Computed values

[r2SCAN+rVV10] polar Pca2₁ Hf0.5Zr0.5O2 containing Mg on 3.12% of cation sites together with compensating O-site vacancies on 1.56% of O sites, (111) film at +1% biaxial strain, one quasi-random Zr16Hf15MgO63 cell (remark: not checked against measurements): unit-cell parameter a = 5.266 Å, cell parameter b = 5.064 Å, c-axis lattice parameter = 5.087 Å
[r2SCAN+rVV10] polar orthorhombic HfO2 whose cation sites are 12.5% Al and 6.25% Ge, with 3.12% of the O sites vacant to compensate, stress-free, one quasi-random Hf26Al4Ge2O62 cell (remark: not checked against measurements; the polar phase is strongly distorted): unit-cell parameter a = 5.213 Å, cell parameter b = 4.981 Å, c-axis lattice parameter = 4.991 Å
[PBEsol] anatase TiO2:Al (4 Al replacing Ti, 2 O vacancies, 12-formula-unit cell), one quasi-random cell, stress-free, space group P1, the ideal anatase cell's axes a ≤ b (remark: not checked against measurements): cell parameter a = 3.499 Å, unit-cell edge length b = 3.824 Å, c-axis lattice constant = 9.967 Å, formula-unit volume = 33.12 Å3, largest deviation of α, β or γ from 90° = 6.5 degrees
[LDA] oxygen-deficient Ga-doped rutile TiO2 (2 Ti-site Ga and 1 O vacancy in 8 f.u.), lowest arrangement found, stress-free, space group Cm, the ideal rutile cell's axes a ≤ b (remark: not checked against measurements): cell parameter a = 4.550 Å, unit-cell edge length b = 4.550 Å, c-axis lattice constant = 2.946 Å, formula-unit volume = 30.48 Å3, largest deviation of α, β or γ from 90° = 1.8 degrees
[r2SCAN+rVV10] Sr and Ge co-doped wurtzite GaN (25% and 25% of cation sites, respectively), stress-free, one quasi-random Ga24Sr12Ge12N48 cell (remark: not checked against measurements): unit-cell parameter a = 3.386 Å, c-axis lattice parameter = 5.351 Å
[LDA] Gd-doped layered hexagonal Ga0.75Sc0.25N (8.33% of cation sites, layers held flat), stress-free, one quasi-random Ga32Sc12Gd4N48 cell (remark: not checked against measurements): unit-cell parameter a = 3.450 Å, c-axis lattice parameter = 4.567 Å
[r2SCAN+rVV10] wurtzite Al0.67Sc0.33N with B on 8.33% of the cation sites, (0001) film at -1% biaxial strain, one quasi-random Al28Sc16B4N48 cell (remark: not checked against measurements): unit-cell parameter a = 3.213 Å, c-axis lattice parameter = 4.981 Å
[r2SCAN+rVV10] polar Pca2₁ Hf0.5Zr0.5O2 containing Y on 6.25% of cation sites together with compensating O-site vacancies on 1.56% of O sites, (001) film at 0% biaxial strain, one quasi-random Hf15Zr15Y2O63 cell (remark: not checked against measurements): unit-cell parameter a = 5.262 Å, cell parameter b = 5.055 Å, c-axis lattice parameter = 5.092 Å
[LDA] La-doped wurtzite AlN with La on 16.7% of cation sites, (0001) film at +2% biaxial strain, one quasi-random Al40La8N48 cell (remark: not checked against measurements): unit-cell parameter a = 3.289 Å, c-axis lattice parameter = 5.070 Å
[r²SCAN] sphalerite-structure AlN:(Mg,Si) with 16.7 at.% Mg and 16.7 at.% Si relative to all cations, stress-free, one quasi-random Al32Mg8Si8N48 cell (remark: not checked against measurements): unit-cell parameter a = 4.383 Å
[LDA] rutile TiO2 with 4 Si for Ti in 8 formula units, one quasi-random cell, stress-free, space group Cm, the ideal rutile cell's axes a ≤ b (remark: not checked against measurements): cell parameter a = 4.368 Å, unit-cell edge length b = 4.368 Å, c-axis lattice constant = 2.803 Å, formula-unit volume = 26.74 Å3, largest deviation of α, β or γ from 90° = 0.3 degrees
[r²SCAN] planar-constrained hexagonal h-ZnO with 8.33% of the cations replaced by Li and 8.33% by Ga, stress-free, one quasi-random Zn40Li4Ga4O48 cell (remark: not checked against measurements): unit-cell parameter a = 3.407 Å, c-axis lattice parameter = 4.438 Å
[r2SCAN+rVV10] Li and V co-doped wurtzite AlN (8.33% and 8.33% of cation sites, respectively), stress-free, one quasi-random Al40Li4V4N48 cell (remark: not checked against measurements; only r2SCAN+rVV10 found the lowest electronic state): unit-cell parameter a = 3.135 Å, c-axis lattice parameter = 4.938 Å
[r²SCAN] TiSi2 (titanium disilicide) (Fddd), C54 structure, axes b < a < c: a-axis lattice constant = 8.234 Å, cell parameter along the b axis = 4.782 Å, c-axis lattice parameter = 8.514 Å [lab value: a = 4.8, b = 8.27, c = 8.55 Å (quoted from Rosenkranz and Frommeyer, on the paper's own axes)]
[r²SCAN] layered hexagonal (held flat) GaN with Sc on 41.7% of the cation sites, clamped to the wurtzite phase's (0001) plane at -3% biaxial strain, one quasi-random Ga28Sc20N48 cell (remark: not checked against measurements): unit-cell parameter a = 3.237 Å, c-axis lattice parameter = 5.353 Å
[LDA] Sc-doped layered hexagonal AlN (16.7% of cation sites, layers held flat), clamped to the wurtzite phase's (0001) plane at -3% biaxial strain, one quasi-random Al40Sc8N48 cell (remark: not checked against measurements): unit-cell parameter a = 3.068 Å, c-axis lattice parameter = 4.528 Å
[r2SCAN+rVV10] In-doped layered hexagonal Ga0.75Sc0.25N (8.33% of cation sites, layers held flat), stress-free, one quasi-random Ga32Sc12In4N48 cell (remark: not checked against measurements): unit-cell parameter a = 3.448 Å, c-axis lattice parameter = 4.605 Å
[r²SCAN] Al0.83Sc0.17N:O in the held-flat layered hexagonal structure, O on 12.5% of anion sites, compensating cation vacancies on 4.17% of cation sites, stress-free, one quasi-random Al38Sc8N42O6 cell (remark: not checked against measurements): unit-cell parameter a = 3.364 Å, c-axis lattice parameter = 4.202 Å
[PBEsol] anatase TiO2 co-doped with 1 B substituting for Ti and 1 interstitial H per 8 formula units, lowest arrangement found, stress-free, space group P1, the ideal anatase cell's axes a ≤ b (remark: not checked against measurements): cell parameter a = 3.767 Å, unit-cell edge length b = 3.778 Å, c-axis lattice constant = 9.545 Å, formula-unit volume = 33.93 Å3, largest deviation of α, β or γ from 90° = 1.8 degrees
[LDA] rock salt ZnO with Na on 4.17% of the cation sites and Sc on 4.17% of the cation sites, stress-free, one quasi-random Zn44Na2Sc2O48 cell (remark: not checked against measurements): unit-cell parameter a = 4.229 Å
[PBEsol] Ru2NbAl (Fm-3m): a-axis lattice constant = 6.125 Å [lab value: a = 6.15 Å (295 K, powder X-ray diffraction)]
[HSE06] B-doped wurtzite GaN with B on 8.33% of cation sites, stress-free, one quasi-random Ga44B4N48 cell (remark: not checked against measurements): unit-cell parameter a = 3.132 Å, c-axis lattice parameter = 5.094 Å
[LDA] polar Pca2₁ ZrO2 containing Ba on 3.12% of cation sites together with compensating O-site vacancies on 1.56% of O sites, (111) film at +2% biaxial strain, one quasi-random Zr31BaO63 cell (remark: not checked against measurements): unit-cell parameter a = 5.274 Å, cell parameter b = 5.059 Å, c-axis lattice parameter = 5.086 Å
[LDA] zinc blende ZnO with uncompensated vacancies on 4.17% of the O sites, stress-free, Zn48O46 cell (remark: not checked against measurements): unit-cell parameter a = 4.461 Å